Calculated properties

| Compound | Space group | Method | Average volume per atom [Å³/atom] | lab value |
|---|---|---|---|---|
| Ca₂LaCu | P4mm, No. 99 | HSE06 | 33.5 | - |
| K2HgPbO4 | P2/m | SevenNet-l3i5 (machine-learned potential) | 16.9 | - |
| TiMo₂Ir | F4̄3m, No. 216 | r2SCAN | 15.2 | - |
| BeZn3S4 | I-42m | r2SCAN | 18.1 | - |
| Cu₃Se₂ | R32, No. 155 | r2SCAN | 16.8 | Cu3Se2 (P-421m): volume 17.54 Å³/atom (diffraction) |
| Ru₂Pt | Immm, No. 71 | r2SCAN | 14.1 | - |
| ordered CuIn₀.₅Al₀.₅Se₀.₅S₁.₅ | P1, No. 1 | HSE06 | 20.9 | - |
| PdNiSn | P4/nmm, No. 129 | BEEF-vdW | 16.7 | - |